* hcp Mg in P63/mmc, at 2 GPa: PBE (remark: without LO-TO splitting) highest zone-center phonon frequency 269 cm⁻¹ [experimental value: Mg (hcp, P63/mmc) at ambient pressure: highest zone-centre phonon = 7.23 THz (290 K, Γ3+ mode, from force-constant fit to measured phonon data)]
* tetragonal Ge3C in P-4m2: PBEsol (remark: without LO-TO splitting) highest zone-center phonon frequency 551 cm⁻¹
* Ta2Re3 in R-3m: r²SCAN formation energy -0.25 eV per atom
* A15 W3Si in Pm-3n: r²SCAN density of states within about 0.2 eV of the Fermi level 0.414 states/eV per atom
* rock-salt BaS, biaxially strained by +2.4% in the (001) plane: GW (G0W0 from PBEsol) calculated band gap 3.41 eV [experimental value: unstrained BaS (Fm-3m): band gap = 3.78 eV]
* A15 Nb3In: SevenNet-l3i5 (machine-learned potential) volume 19.0 Å³ per atom [experimental value: volume = 18.64 Å³/atom (diffraction)]
* cubic TaWMoAl in F-43m: r²SCAN formation energy 0.05 eV per atom
* wurtzite BP in P6_3mc, biaxially strained by +2.4% in the (11-20) plane: PBEsol mean electron effective mass 0.35 electron masses [experimental value: unstrained BP (zincblende, F-43m): electron mass = 0.67 m_e (300 K)]
* hexagonal Nb2WCN2 in P-6m2: PBEsol bulk modulus 339 GPa
* tetragonal Ti2ZrC3 in I4/mmm: r²SCAN formation energy -0.97 eV per atom
* InGaAl2P4 in P-42m: PBEsol (remark: without LO-TO splitting) highest zone-center phonon frequency 423 cm⁻¹
* wurtzite ZnS in P63mc, +1% biaxial strain in the (0001) plane: PBEsol+D3(BJ) mean electron effective mass 0.18 electron masses [experimental value: unstrained ZnS (P63mc): electron mass = 0.28 m_e (experimental value quoted from Madelung's 1992 compilation)]
* delafossite CuScO2 in R-3m: PBEsol elastic constant C33 392.1 GPa, elastic constant C44 18.77 GPa, Poisson's ratio (Hill average) 0.359, longitudinal speed of sound in a polycrystal 6.736 km/s, transverse speed of sound in a polycrystal 3.159 km/s, elastic Debye temperature 454.9 K
* hawleyite (CdS), biaxially strained by +2.4% in the (001) plane: PBEsol (remark: doubtful) energy relative to the unstrained cell 3.802 meV/atom
* rock-salt TaC in Fm-3m: PBEsol resistivity at 300 K 15.1 μΩ cm [experimental value: resistivity = 30 μΩ cm (fcc, 293 K)]
* CaCN2 in R-3m, at 8 GPa: PBEsol hole mass (harmonic mean over directions) 0.747 m_e, elastic constant C11 132.2 GPa, elastic constant C12 70.14 GPa, elastic constant C13 94.87 GPa, elastic constant C33 279.9 GPa